Y2Pt3AlGe4 (yttrium platinum aluminum germanide) in P-4m2, In dopant on a Ge site (site 3 of 3), substitution level 1/16 by AM05 (remark: doubtful) → density of states N(E) averaged over approximately E_F ± 0.4 eV 0.327 states/eV per atom
Nb2PdAl3 intermetallic in P63/mmc, Ti dopant on a Nb site, substitution level 1/12 by HSE06 (remark: doubtful: it includes the strain energy of another functional's geometry) → energy of substitution 0.3 eV
Ag3SiTe4 in Pmn21 by LDA (remark: doubtful: it includes the strain energy of another functional's geometry) → enthalpy of formation 0.1 eV per atom
Cd2ZnSe3 (cadmium zinc selenide) in Cmc21, (110) surface plane, thickness t = 4.1 Å by HSE06 → theoretical lowest direct bandgap 3.279 eV [observed: bulk Cd2ZnSe3 (alloy, P63mc): band gap 1.99 eV (295 K, photoluminescence)]
Sb4O5Cl2 in P21/c, Te substituting for Cl, 1 in 8 by optB86b-vdW (remark: doubtful: it includes the strain energy of another functional's geometry) → energy of substitution 3.0 eV
tetragonal perovskite PbTiO3 by TPSS → theoretical band gap E_g 1.6 eV
Pb7 S3 Se4 in Cm, As dopant on a Se site (site 1 of 4), substitution level 1/12 by vdW-DF-C09 (remark: doubtful: it includes the strain energy of another functional's geometry) → energy of substitution 1.8 eV
MgCu2SnTe4 in P-42m, neutral Sn vacancy, 32-atom cell by r2SCAN → average outward relaxation of the first-neighbor shell around the defect -0.099 angstrom, max. displacement of host atoms 0.154 angstrom
Rb2Pt3S4 (rubidium platinum sulfide) in Fmmm, (110) surface plane, thickness t = 11.0 Å by HISS+SOC → electron work function 4.3 eV
Hg1 Se2 Te2 Zn3 in P3m1, In dopant on a Zn site (next to 4 Se), substitution level 1/12 by r2SCAN → energy of substitution 0.9 eV
Ni5Cu intermetallic in P4/mmm, (110) surface plane, thickness t = 5.2 Å by r2SCAN+rVV10 → electron work function 5.0 eV
Cs2TiClBr5 in I4mm by PBEsol → c33 17.55 GPa, c44 7.69 GPa, ν_VRH 0.271, aggregate compressional wave velocity V_P 2.147 km/s, polycrystalline transverse sound velocity 1.204 km/s, θ_D from elastic constants 124.7 K